First-principles data

## tetragonal Gd2AuBi4 (space group #115)
SevenNet-0 (machine-learned potential) results
cell volume per atom: 29.3 Å³ per atom

## CrCoTe2 (space group P-3m1)
SevenNet-l3i5 (machine-learned potential) results
cell volume per atom: 19.8 Å³ per atom

## trigonal VMoN2 (space group #164), under biaxial strain of -1.2% in the (0001) plane
MACE-MPA-0 (machine-learned potential) results
cell volume per atom: 9.4 Å³ per atom

## scheelite-type barium tungstate (space group #88)
MACE-MPA-0 (machine-learned potential) results
cell volume per atom: 17.6 Å³ per atom

## trigonal TiSnO4 (space group #164), at p = 2 GPa
rigid-ion Morse (force field) results
cell volume per atom: 25.4 Å³ per atom

## tetragonal HfZrN2 (space group #123)
PET-MAD-S 1.6 (machine-learned potential) results
cell volume per atom: 11.9 Å³ per atom

## tetragonal TiVO4 (space group #113), uniaxial [110] strain of +1%
DFT (PBEsol) results
cell volume per atom: 10.1 Å³ per atom

## NaLaPb2O6 (space group Amm2)
vdW-DF-cx results
cell volume per atom: 15.5 Å³ per atom

## TaV2WO8 (space group Cmm2)
DFT (r2SCAN) results
remark: not the ground state; doubtful
cell volume per atom: 10.9 Å³ per atom

## cubic Pb2ZrSnO6 (space group #225)
DFT (PBE) results
cell volume per atom: 14.3 Å³ per atom

## cubic Ni2CuSn (space group #216), at p = 1.5 GPa
r2SCAN+rVV10 results
cell volume per atom: 12.8 Å³ per atom
experimental value: Ni2CuSn (Fm-3m) at ambient pressure: volume 13.05 Å³/atom (diffraction)

## hexagonal Gd7Ni5In6Ge3 (space group #174)
PBE+U results
cell volume per atom: 21.5 Å³ per atom

## cubic NaLi7O4 (space group #215)
PET-OMat-S (machine-learned potential) results
cell volume per atom: 9.1 Å³ per atom

## monoclinic SbGaNAs (space group #6)
DFT (PBEsol) results
cell volume per atom: 19.5 Å³ per atom

## tetragonal Pb2HfTiO6 (space group #123), at p = 4 GPa
MACE-MPA-0 (machine-learned potential) results
cell volume per atom: 13.2 Å³ per atom

## rhombohedral CaB2SnO6 (space group #148), at p = 3 GPa
DFT (LDA) results
cell volume per atom: 10.4 Å³ per atom
experimental value: CaB2SnO6 (R-3) at ambient pressure: volume 10.96 Å³/atom (diffraction)

## ScCu2InO4 (space group P-3m1), -1.5% biaxial strain in the (0001) plane
DFT (PBEsol) results
cell volume per atom: 12.7 Å³ per atom

## tetragonal LaLuAl2O6 (space group #121)
DFT (LDA) results
cell volume per atom: 10.0 Å³ per atom

## zircon-type thulium vanadate
PET-OMat-S (machine-learned potential) results
cell volume per atom: 13.3 Å³ per atom
experimental value: volume 12.66 Å³/atom (diffraction)

## Mo3ReS8 (space group Pmm2), -3% uniaxial strain along [100]
PBE+D3(BJ) results
cell volume per atom: 16.8 Å³ per atom

## alpha-cristobalite-type carbon dioxide, at p = 9 GPa
r2SCAN+D3(BJ)-ATM results
cell volume per atom: 7.1 Å³ per atom
experimental value: CO2 (Pa-3) at ambient pressure: volume 14.82 Å³/atom (150 K, diffraction)

## HfZr3O8 (space group P-4m2), +0.8% biaxial strain in the (001) plane
PET-OMAD-S (machine-learned potential) results
cell volume per atom: 11.2 Å³ per atom

## orthorhombic Sn6S5Se (space group #38), at p = 1 GPa
optB88-vdW results
cell volume per atom: 25.3 Å³ per atom

## monoclinic Ni8GeSi7 (space group #6), under biaxial strain of +2% in the (100) plane
GFN1-xTB (tight binding) results
remark: doubtful: it relaxed to a cell whose proportions differ from the given one's by over 8%
cell volume per atom: 14.1 Å³ per atom

## orthorhombic HfZr2NbO8 (space group #25)
DFT (PBEsol) results
cell volume per atom: 10.8 Å³ per atom

## orthorhombic LiF2 (space group #64)
rVV10 results
cell volume per atom: 9.7 Å³ per atom

## Ru3RhAl4 (space group P4/mmm), P4/mmm order with 33% unlike pairs
rVV10 results
cell volume per atom: 13.7 Å³ per atom

## W3MoGeSi7 (space group Cm), -1.2% biaxial strain in the (001) plane
DFT (PBEsol) results
cell volume per atom: 13.3 Å³ per atom

## IrO2 (space group P42/mnm)
DFT (PBE) results
cell volume per atom: 10.8 Å³ per atom
experimental value: volume 10.68 Å³/atom (diffraction)

## Hf2Zr3Ti3N8 (space group P2/m), -4.5% biaxial strain in the (001) plane
DFT (PBEsol) results
cell volume per atom: 10.0 Å³ per atom

## Sn2GeSi3N8 (space group Pm), +3.6% biaxial strain in the (001) plane
SevenNet-l3i5 (machine-learned potential) results
cell volume per atom: 13.4 Å³ per atom

## tetragonal NaLaHfSnO6 (space group #82), uniaxial [110] strain of -0.8%
PET-OMAD-S (machine-learned potential) results
cell volume per atom: 13.0 Å³ per atom